formula  symmetry  case  experiment  theory  remark  result
GeSiC  P-3m1, No. 164  -  -  r²SCAN+rVV10  -  density of states within about 0.2 eV of the Fermi level 0.164 states/eV per atom
Ti2ZrMoSe8  P2/m, No. 10  -  -  r²SCAN+rVV10  -  density of states within about 0.4 eV of the Fermi level 0.302 states/eV per atom; spin polarisation near the Fermi level 45.37 %; largest spin moment on one atom 1.695 μB
Xe  Fm-3m  at 2 GPa  Xe (solid, Fm-3m) at ambient pressure: band gap 9.33 eV  r²SCAN+D3(BJ)  -  calculated smallest direct gap 7.138 eV
InTaNi2  P4/mmm, No. 123  -  -  HSE06  -  volume 15.0 Å³/atom
Co4Pd3Ni3  P3m1, No. 156  +2% strain along [11-20], no Poisson relaxation  -  EAM (force field)  -  energy relative to the unstrained cell 3.562 meV/atom; uniaxial stress, positive in tension 4.449 GPa
NiZn2O4  Imma  -0.75% biaxial strain in the (010) plane  -  HSE06  doubtful  calculated smallest direct gap 0.944 eV
β-brass (CuZn)  Pm-3m, No. 221  -  -  PET-OMAD-S (machine-learned potential)  without LO-TO splitting  highest zone-center phonon 205 cm-1
BaPdSiGe2  I4mm, No. 107  (001) in-plane biaxial strain of +2.25%  -  PET-OMAD-S (machine-learned potential)  -  volume 21.0 Å³/atom
AlBiO3  C2/m  -  -  HSE06+BSE  -  reflectance at 589 nm 17.20 %; refractive index at 589 nm 2.417
ordered Ge0.5Si2.5N4  I-4, No. 82  -  -  GW (G0W0 from r²SCAN)  -  calculated smallest direct gap 5.649 eV
TiMo3W2PtIr  Pm, No. 6  -  -  rMS-RPBEl  -  calculated band gap 0.00 eV
CrV2WN4  P3m1  P3m1 order with 9% unlike pairs  -  SevenNet-0 (machine-learned potential)  -  energy relative to the P-6m2 order with 18% unlike pairs -53.71 meV/atom
IrMn  P4/mmm  -  volume 13.53 Å³/atom (diffraction)  HSE06  -  volume 14.5 Å³/atom
CTe2  Pbcn, No. 60  -  -  vdW-DF3-opt2  -  hole mass (harmonic mean over directions) 0.488 m_e
Sr2Bi2O7  C2/m, No. 12  with the lattice vectors of Sr2V2O7  -  PBEsol  -  hole mass (harmonic mean over directions) 0.530 m_e
Hf2V6SiGe3  C2, No. 5  -  -  LDA  -  density of states within about 0.4 eV of the Fermi level 0.933 states/eV per atom
Hg2Zn3S3Te2  R3m, No. 160  -  -  MACE-MPA-0 (machine-learned potential)  -  lowest optical phonon at the zone centre (negative if imaginary) 19.80 cm⁻¹
CaZnAs  C2/m, No. 12  -  -  SevenNet-l3i5+D3(BJ) (machine-learned potential)  without LO-TO splitting  highest zone-center phonon 196 cm-1
K2SI3Br3  Fmm2, No. 42  (001) in-plane biaxial strain of +2.4%  -  HSE06  doubtful  hole mass (harmonic mean over directions) 0.857 m_e
AuSbS2  Pnma, No. 62  -  -  r²SCAN+D3(BJ)  -  onset of strong absorption (10 per μm) 1.688 eV; reflectance at 589 nm 45.10 %; refractive index at 589 nm 4.574; extinction coefficient at 589 nm 1.502; refractive index at 193 nm 1.757; extinction coefficient at 193 nm 1.876
CdMg7S6Se2  P3m1, No. 156  (0001) in-plane biaxial strain of +2%  -  MS0  -  hole mass (harmonic mean over directions) 0.729 m_e
PbSnTeSe  Pmm2  -0.5% uniaxial strain along [100]  -  CAM-B3LYP  doubtful  calculated smallest direct gap 2.822 eV
BaCuSnF6  C2, No. 5  -  -  MS2  -  largest spin moment on one atom 0.782 μB
NaLiMgZrSe4  P2/m, No. 10  -1.5% [100] uniaxial strain  -  PBEsol  -  electron effective mass 0.39 m_e
LuIn3  Pm-3m, No. 221  with the lattice vectors of NpIn3  unstrained LuIn3 (AuCu3 type, Pm-3m): Debye temperature 151 K (single crystal, Bloch-Grüneisen fit to resistivity)  PBEsol  -  Poisson's ratio (Hill average) 0.293; longitudinal speed of sound in a polycrystal 3.183 km/s; transverse speed of sound in a polycrystal 1.721 km/s; elastic Debye temperature 199.3 K
HfNi7  P-6m2, No. 187  -  -  r2SCAN  -  calculated band gap 0.00 eV
PtAgSn6  R-3, No. 148  -  -  PET-OMat-S (machine-learned potential)  -  formation energy -0.11 eV/atom
Cd2GeSe4  P1, No. 1  -  -  PBEsol  doubtful: it relaxed to a cell whose proportions differ from the given one's by over 8%  energy relative to the I-42m order 60.51 meV/atom
Ba3MnBi2O9  P-3m1  -  -  HSEsol  -  calculated band gap 0.00 eV
Mn3Fe3Pt2Ni2  P4mm, No. 99  external pressure of 1.5 GPa  -  PBEsol  -  magnetic moment 1.79 μB/atom
WN  P63mc, No. 186  -  WN (δ, WC-type, P-6m2): formation enthalpy -24.5 kJ/mol (298 K)  PBEsol  -  formation energy -0.22 eV/atom
CsGaTe2  Ama2, No. 40  -  CsGaTe2 (C2/c): volume 38.40 Å³/atom (diffraction)  r2SCAN  doubtful: two programs disagree under PBEsol  volume 46.4 Å³/atom